{"formula": "Ga5AlP6", "sg": "P3m1", "xc": "DFT (PBEsol)", "calculated density [g/cm^3]": 3.855, "mean NN distance [angstrom]": 2.354, "unit-cell edge length a [angstrom]": 3.837, "unit cell dimension c [angstrom]": 18.97, "mean P-site bond distance (CN = 4) [angstrom]": 2.357}
{"formula": "Ga₃P₂Sb", "sg": "P3m1", "xc": "MACE-MPA-0 (machine-learned potential)", "formation energy from the elements [eV/atom]": -0.28}
{"formula": "InAlO₃", "sg": "R3", "xc": "HSE06@PBE", "calculated bandgap [eV]": 3.78}
{"formula": "MnSnSe₃", "sg": "R3", "case": "magnetic moments reversed on every other (0001) plane", "xc": "DFT (PBE)", "calculated bandgap [eV]": 0.00}
{"formula": "ordered Ba₀.₅Sr₀.₅ZrO₃", "sg": "P4/mmm", "case": "under biaxial strain of +2% in the (001) plane", "xc": "DFT (PBEsol)", "volume [A^3/atom]": 14.9}
{"formula": "ordered Hf₀.₅Ti₀.₅Si₂", "sg": "Amm2", "case": "uniaxial ε_[001] = +2%, ε_⊥ = 0", "xc": "DFT (PBEsol)", "mean NN distance [angstrom]": 2.525, "minimum first-shell coordination distance d_min of Ti [angstrom]": 2.600, "maximum distance from Ti to its first-shell neighbors [angstrom]": 2.800}
{"formula": "ordered Cd₀.₅Zn₀.₅Te", "sg": "Cm", "case": "under biaxial strain of -1.5% in the (001) plane", "xc": "optB88-vdW", "orientationally averaged effective hole mass (harmonic average) [m_0]": 0.198}
{"formula": "InSbTe3", "case": "sheet, +3.2% biaxial strain in its plane", "xc": "DFT (PBEsol)", "mean NN distance [angstrom]": 2.980, "out-of-plane distance between the outermost atoms [angstrom]": 6.806, "minimum first-shell coordination distance d_min of Te [angstrom]": 2.887, "maximum distance from Te to its first-shell neighbors [angstrom]": 3.157}
{"formula": "TaAs2", "sg": "I4/mmm", "xc": "PET-MAD-S 1.6 (machine-learned potential)", "elastic constant C44 [GPa]": 80.94, "isotropic Poisson ratio (VRH)": 0.208, "polycrystalline longitudinal elastic wave velocity v_l [km s⁻¹]": 4.793, "speed of sound (shear waves, polycrystal) [km s⁻¹]": 2.912, "elastic Debye temperature θ_D [K]": 374.9}
{"formula": "CsCl-type CoFe", "experiment": "saturation moment per atom 2.42 μB (magnetization)", "xc": "DFT (r2SCAN)", "magnetic moment per atom [μ_B/atom]": 2.42}
{"formula": "TaNbWC₃", "sg": "P3m1", "case": "under biaxial strain of -0.5% in the (0001) plane", "xc": "DFT (PBE)", "volume [A^3/atom]": 10.9}
{"formula": "GaAlBi2", "sg": "P-4m2", "xc": "DFT (PBEsol)", "volume [A^3/atom]": 31.9}
{"formula": "NiTeO₃", "sg": "Pnma", "xc": "DFT (r2SCAN)", "calculated gap between occupied and unoccupied bands at the sampled k-points (may overestimate the band gap, reported as 0 below 0.1 eV) [eV]": 2.20}
{"formula": "GeSe", "sg": "P63/mmc", "experiment": "GeSe (Pnma): formation enthalpy -50.3 kJ/mol (298.15 K, fluorine combustion calorimetry)", "xc": "DFT (LDA)", "formation energy from the elements [eV/atom]": -0.15}
{"formula": "CuNi₃In₂", "sg": "P6̄m2", "xc": "MACE-MPA-0 (machine-learned potential)", "formation energy from the elements [eV/atom]": -0.05}
{"formula": "Fe₂Mn₃", "sg": "I4/mmm", "xc": "PET-OMat-S (machine-learned potential)", "remark": "not the ground state", "compression modulus [GPa]": 183}